First-principles data

Within PBE, monoclinic Zr3Si3N8 (Pm) is found to have a theoretical band-gap energy of 1.95 eV. A slab cut parallel to the (111) plane of Ru (~13 Å thick, outermost Ru replaced by Rh) was studied in LDA, where its theoretical band-gap energy equals 0.00 eV. Within LDA, SnSi3Ge2C2 (Cm) is found to have a theoretical band-gap energy of 0.00 eV. orthorhombic CoNiSi(100) (Pmn21) (7.4 Å thick film) was studied in r2SCAN, where its theoretical band-gap energy equals 0.00 eV. Experimentally, bulk SbI3 (R-3) has a band gap of 2.2 eV. Within r2SCAN, an ultrathin sheet of rhombohedral SbI3 (R-3) (2 monolayers) is found to have a theoretical band-gap energy of 2.37 eV. tetragonal SrPdZnSi2(100) (I-4m2) (8.5 Å thick film) was studied in PBE, where its theoretical band-gap energy equals 0.00 eV. Experiment gives bulk PbFCl (P4/nmm) a band gap of 5.2 eV (single crystal, reflection spectroscopy). The (100) surface of matlockite (PbFCl) (P4/nmm) (8.1 Å film) was studied in revPBE, where its theoretical band-gap energy equals 3.96 eV. Within PBE, the (100) surface of MgHgZnTe3 (Imm2) (8.9 Å film) is found to have a theoretical band-gap energy of 1.40 eV. A slab cut parallel to the (10-10) plane of Ti (thickness: approx. 10 Å) was studied in PBEsol, where its theoretical band-gap energy equals 0.00 eV. Within PBE, the (100) surface of PtCuAl4 (I422) (6.1 Å film) is found to have a theoretical band-gap energy of 0.00 eV. A sheet of GeSb2SeTe3 (R3m) (1 layer) was studied in HSEsol, where its theoretical band-gap energy equals 0.38 eV. In the lab, CuInSe2 (I-42d) shows a band gap of 1.0 eV. chalcopyrite CuInSe2 (I-42d) was studied in HSEsol, where its theoretical band-gap energy equals 0.54 eV. Within PBEsol, Ba4ZrTiSn2O12 (I4/mmm) is found to have a theoretical band-gap energy of 1.86 eV. rhombohedral InAuSb2(11-20) (R3m) (6.8 Å thick film) was studied in PBE, where its theoretical band-gap energy equals 0.20 eV. Within B3LYP, HfZrSi2O8 (I-4m2) is found to have a theoretical band-gap energy of 6.95 eV. monoclinic AlGaBP3 (Pm) was studied in RPBE, where its theoretical band-gap energy equals 0.98 eV. Measurements on In2O3 (Ia-3) find an optical gap of 3.75 eV (direct, undoped). orthorhombic In2O3(010) (Pbcn) (8.3 Å thick film) was studied in PBEsol, where its theoretical band-gap energy equals 0.38 eV. orthorhombic In2Ga2SbP3 (Cmm2) was studied in r2SCAN, where its theoretical band-gap energy equals 0.37 eV. Within HSE06@PBE, monoclinic Ga2AlPAs2(010) (Cm) (4.0 Å thick film) is found to have a theoretical band-gap energy of 2.54 eV. Experiment gives GaAlO3 (alloy, R-3c) a band gap of 6.45 eV (film, XPS energy-loss onset). beta-GaAlO3(001) (11.0 Å thick film) was studied in PBE0@PBE, where its theoretical band-gap energy equals 4.18 eV. Experiment gives bulk AlN (wurtzite, P63mc) a band gap of 6.0 eV (300 K). The (110) surface of AlN (Fm-3m) (22.9 Å film) was studied in r2SCAN, where its theoretical band-gap energy equals 1.60 eV. Within GLLB-SC, Hf3ZrS8 (P2/m) is found to have a theoretical band-gap energy of 1.74 eV. Within PBE0@PBE, the (001) surface of Mg3Zn2O5 (Immm) (15.0 Å film) is found to have a theoretical band-gap energy of 3.77 eV. A slab cut parallel to the (11-20) plane of AlSb (thickness: approx. 11 Å) was studied in LAK, where its theoretical band-gap energy equals 1.51 eV.